Calculated properties

Calculations on BiISe (No. 62) with DFT-HSE06 yield a calculated least direct gap of 2.21 eV. When BiISe (Pnma) is measured, the smallest direct gap is 1.39 eV (film, room-temperature photoluminescence peak).
With DFT-HSE06, we obtain for H$_4$K$_2$Zn (No. 62) a calculated least direct gap of 5.30 eV.
With DFT-HSE06, we obtain for CuPt-ordered Ga2AsP (R3m) a calculated least direct gap of 1.86 eV. In experiments on GaP0.5As0.5 (alloy, F-43m), the smallest direct gap is 2.04 eV (polycrystal, 1e+17 carriers per cm³, 300 K, electroreflectance).
Calculations on CaF$_6$Ti (No. 148) with DFT-HSE06 yield a calculated least direct gap of 7.29 eV.